CuCd(SeO3)2 [P21/c]
functional: PBEsol
calculated band gap: 0.9 eV

HoVO4 [I41/amd]
functional: vdW-DF-cx
V/N: 13 Å^3/atom
measured: volume = 12.98 Å³/atom (diffraction)

tantalum(V) chloride (TaCl5) [C2/m]
functional: vdW-DF2
V/N: 28 Å^3/atom
measured: volume = 26.38 Å³/atom (193 K, diffraction)

huntite-type yttrium aluminium borate
functional: HSEsol
V/N: 9 Å^3/atom
measured: volume = 9.02 Å³/atom (diffraction)